KNa2N9 in C2/m
functional: DFT-PBEsol
remark: doubtful
electron effective mass: 1.23 electron masses

caesium hexafluorobromate in R-3m, #166
functional: PET-MAD-S 1.6 (machine-learned potential)
volume: 19 Å³ per atom
lab value: CsBrF6 (R-3): volume = 17.48 Å³/atom (diffraction)

Ti2LiSn in Cmmm, #65
functional: SG4
volume: 17 Å³ per atom

SiCN2 in Pmn2_1, #31, ε_biax = +2% in the (001) plane
functional: DFT-PBEsol
volume: 9 Å³ per atom

Zr4BN3 in Pm-3m, #221
functional: DFT (LDA)
formation energy: -1.8 eV per atom

CsRb2Ir3S6 in Cm, #8
functional: optB88-vdW
theoretical smallest direct gap: 1.356 eV

9R-zinc(II) sulfide in R3m, #160
functional: DFT-r2SCAN
density: 4.132 g/cm³
mean distance to the nearest neighbour: 2.333 Å
lattice constant a: 3.808 Å
lattice constant c: 28.07 Å
mean distance from the Zn site to its 4 nearest neighbours: 2.334 Å
lab value: density = 4.13 g/cm³ (matraite (3R), calculated from cell for pure ZnS, X-ray), a = 3.82, c = 28.08 Å (9R)

Nb4Rh4Sn3Sb in P-43m
functional: HSE03
volume: 19 Å³ per atom

Ba2RuAlO6 in Fm-3m, #225
functional: DFT-PBEsol
remark: not the ground state
elastic constant C44: 124.1 GPa
largest spin moment on one atom: 1.460 μB
Poisson's ratio (Hill average): 0.256
longitudinal speed of sound in a polycrystal: 6.674 km/s
transverse speed of sound in a polycrystal: 3.821 km/s
elastic Debye temperature: 550.7 K

indium monobismuthide in P4/nmm, #129
functional: DFT-r2SCAN
remark: doubtful: it relaxed to a cell whose proportions differ from the given one's by over 8%
density of states within about 0.2 eV of the Fermi level: 0.248 states/eV per atom
mean Fermi velocity: 6.557 10⁵ m/s

InGa3AsSb3 in P3m1, #156
functional: TASK
theoretical band gap: 0.0 eV

Y2Sc2CSn2 in I4/mmm
functional: rVV10
volume: 23 Å³ per atom